Calculated properties

With rMS-RPBEl, we obtain for BrLu₃O₄ (space group P4/mmm) a calculated electronic band gap of 1.8 eV.

With DFT-LDA, we obtain for antiperovskite HgMn₃N (space group Pm-3m) (remark: not the ground state) an average DOS within approximately ±0.2 eV of the Fermi level of 1.133 states/eV per atom, a spin polarization near the Fermi level of -15.79 % and a largest atomic spin magnetic moment of 1.275 μB.

Calculations on ordered Mg₀.₂₅Zn₀.₂₅Cd₀.₅Te (space group Cm) (under biaxial strain of -3% in the (010) plane) with DFT (PBEsol) yield a cell volume per atom of 31 Å³/atom.

With MACE-MPA-0+D3(BJ) (machine-learned potential), we obtain for RbAgBr2 (space group P4/nmm) a cell volume per atom of 34 Å³/atom.

With DFT (PBEsol), we obtain for AuCsTe₂Zn (space group Cmme) a ΔH_f of -0.5 eV/atom.

Calculations on InCdSb (space group P63mc) with r2SCAN meta-GGA yield a calculated electronic band gap of 0.0 eV.

Calculations on WNi4 (space group I4/m) with PET-OMAD-S (machine-learned potential) yield a Hill-averaged shear modulus G_H of 98.21 GPa, a Young's modulus (Voigt–Reuss–Hill average) of 259.3 GPa, an elastic stiffness c11 of 343.2 GPa, an elastic stiffness c12 of 172.3 GPa, an elastic stiffness c13 of 201.8 GPa and an elastic stiffness c33 of 322.8 GPa. Experimentally, WNi4 (alloy, Fm-3m) has a Young's modulus of 253 GPa (film, nanoindentation).

Calculations on BeHgTe₃Zn (space group Imm2) with PET-OMAD-S (machine-learned potential) yield a ΔH_f of -0.3 eV/atom.

With HSE06 hybrid DFT, we obtain for GeSc₃Zn₂ (space group P-3m1) a minimum optical phonon frequency ω_min at the Γ point (imaginary modes negative) of 109.0 1/cm.

Calculations on BiGeO₅Sb (space group Cm) (+0.8% axial strain in the [001] direction) with r2SCAN meta-GGA yield a cell volume per atom of 15 Å³/atom.

Calculations on As₃YZn₃ (space group P6₃/mmc) with HSE06 hybrid DFT yield a mass per unit volume of 5.593 g/cc, an average nearest-neighbour interatomic distance of 2.544 angstrom, an a-axis length of 4.129 angstrom, a c-axis length of 20.50 angstrom and a mean first-shell distance at the As site of 2.499 angstrom.

Calculations on Zr2SeS (space group Imma) with BEEF-vdW yield a ΔH_f of -1.3 eV/atom.

With SCAN+rVV10, we obtain for CdIr₃Mg₂Ru₃Ti₃ (space group Imm2) a calculated electronic band gap of 0.0 eV.

With PET-OMat-S+D3(BJ) (machine-learned potential), we obtain for ordered Ga₀.₆Al₀.₄P₀.₂As₀.₈ (space group R3m) (-1.6% axial strain in the [11-20] direction) (remark: without LO-TO splitting) a highest Γ-point phonon frequency of 384 1/cm.

Calculations on F₆InY (space group Fm-3m) with revTPSS yield a calculated electronic band gap of 6.2 eV.

With r2SCAN meta-GGA, we obtain for Al₃CoSc₃Sn₂ (space group P-62m) (in the Sc₃CoAl₃Ge₂ lattice) an electron-phonon resistivity at 300 K of 23 μΩ cm.

With PET-OMAD-S (machine-learned potential), we obtain for CrTi₂ (space group Cmcm) (at 4 GPa) a cell volume per atom of 14 Å³/atom.

Calculations on fluorite CeO₂ (under biaxial strain of -0.8% in the (001) plane) with DFT (PBEsol) yield a total energy per atom referenced to zero strain of 2.259 meV per atom and a mean in-plane normal stress in the tension-positive convention of -3.267 GPa.

With DFT (PBEsol), we obtain for CaSeSnSr₂Te₃ (space group Pm) a longitudinal wave velocity of the polycrystalline aggregate of 3.747 km/s, a polycrystalline shear wave velocity of 2.141 km/s and a Debye temperature from elastic constants of 222.2 K.

With PET-OMat-S (machine-learned potential), we obtain for TlPF6 (space group R-3m) (+1.6% biaxial strain in the (0001) plane) a total energy per atom referenced to zero strain of 0.668 meV per atom and a mean in-plane normal stress in the tension-positive convention of 0.399 GPa.

With DFT (PBEsol), we obtain for PtRh₂V₃ (space group P4/mmm) an average DOS within approximately ±0.2 eV of the Fermi level of 1.039 states/eV per atom, a Hill-averaged shear modulus G_H of 124.3 GPa, a Young's modulus (Voigt–Reuss–Hill average) of 322.0 GPa, an elastic stiffness c11 of 499.9 GPa, an elastic stiffness c12 of 107.5 GPa and an elastic stiffness c13 of 179.9 GPa.

Calculations on RbInBr6 (space group P1) with HSE06 hybrid DFT yield a Debye temperature from elastic constants of 59.66 K.

With PBEsol+SOC, we obtain for Ag₂CoInPd (space group P3m1) a total magnetic moment per atom of 0.4 μB/atom.

With HSE06 hybrid DFT, we obtain for ordered AlP₀.₄As₀.₆ (space group I-4m2) (under biaxial strain of -1% in the (110) plane) a calculated electronic band gap of 2.0 eV.